With LAK, we obtain for IrO2 (space group P42/mnm) (remark: in its own antiferromagnetic order) a magnetization M of 0.0 Bohr magnetons per atom.

Measurements on GdRh (phase not stated) find a saturation moment per atom of 3.3 μB (4.2 K). Calculations on CsCl-type GdRh with DFT-PBE yield a magnetization M of 3.5 Bohr magnetons per atom.

Calculations on andradite (Ca3Fe2Si3O12) with DFT-HSE06 (remark: in its own antiferromagnetic order) yield a magnetization M of 0.0 Bohr magnetons per atom.

With LAK, we obtain for D03 trimanganese silicide (remark: in its own antiferromagnetic order) a magnetization M of 0.0 Bohr magnetons per atom.

With B3LYP, we obtain for Cu4O3 (space group I41/amd) (remark: in its own antiferromagnetic order) a magnetization M of 0.0 Bohr magnetons per atom.

When Co2FeSi (Fm-3m) is measured, the saturation moment per atom is 1.48 μB (1.8 K, SQUID magnetometry). Calculations on Co2FeSi (space group Fm-3m) with r²SCANh yield a magnetization M of 1.5 Bohr magnetons per atom.

Calculations on Gd5Si3 (space group P63/mcm) with vdW-DF2 yield a magnetization M of 4.5 Bohr magnetons per atom.

In experiments on Gd1 Ni1 (Cmcm), the saturation moment per atom is 3.7 μB (bulk magnetization). With HSE06+D3, we obtain for orthorhombic Gd1 Ni1 (space group Cmcm) a magnetization M of 3.7 Bohr magnetons per atom.

With HSEsol, we obtain for β-manganous sulfide (space group F-43m) (remark: in its own antiferromagnetic order) a magnetization M of 0.0 Bohr magnetons per atom.

With revPBE+D3, we obtain for ilmenite iron titanium trioxide (space group R-3) a magnetization M of 0.8 Bohr magnetons per atom.

With PBE+D3, we obtain for tetragonal Ge3 V5 (space group I4/mcm) a magnetization M of 0.0 Bohr magnetons per atom.

In the lab, Rh2MnSn (Fm-3m) shows a saturation moment per atom of 0.775 μB (Heusler, 5 K). With revPBE+D3, we obtain for Heusler Rh2MnSn (space group Fm-3m) (remark: in its own antiferromagnetic order) a magnetization M of 0.0 Bohr magnetons per atom.

With optB86b-vdW, we obtain for C15 LaRh2 a magnetization M of 0.0 Bohr magnetons per atom.

Calculations on C15 ZrMo2 (space group Fd-3m) with vdW-DF-cx yield a magnetization M of 0.0 Bohr magnetons per atom.

With LAK, we obtain for alpha-MnMoO4 (space group C2/m) (remark: in its own antiferromagnetic order) a magnetization M of 0.0 Bohr magnetons per atom.

With DFT-PBE, we obtain for Ba3NiSb2O9 (space group P63mc) (remark: in its own antiferromagnetic order) a magnetization M of 0.0 Bohr magnetons per atom.

With DFT-PBEsol, we obtain for CeMoO4Cl (space group Pc) a magnetization M of 0.1 Bohr magnetons per atom.

With DFT-HSE06, we obtain for monoclinic MnPS3 (manganese thiophosphate) (space group C2/m) (remark: in its own antiferromagnetic order) a magnetization M of 0.0 Bohr magnetons per atom.

With DFT-r2SCAN, we obtain for C15 HfCo2 a magnetization M of 0.7 Bohr magnetons per atom.

Calculations on cubic Ni2 O1 Ti4 (space group Fd-3m) with HSE06+D3 yield a magnetization M of 0.5 Bohr magnetons per atom.

Calculations on RbFeMo2O8 (space group P-3m1) with r²SCAN+D4 (remark: in its own antiferromagnetic order) yield a magnetization M of 0.0 Bohr magnetons per atom.

With DFT-HSE06, we obtain for LuCoC2 (space group Amm2) a magnetization M of 0.0 Bohr magnetons per atom.

Calculations on tetragonal Ru2 Si2 U1 (space group I4/mmm) with BLYP (remark: in its own antiferromagnetic order) yield a magnetization M of 0.0 Bohr magnetons per atom.

Calculations on cubic Co3S4 (cobalt(II,III) sulfide) (space group Fd-3m) with revPBE (remark: in its own antiferromagnetic order) yield a magnetization M of 0.0 Bohr magnetons per atom.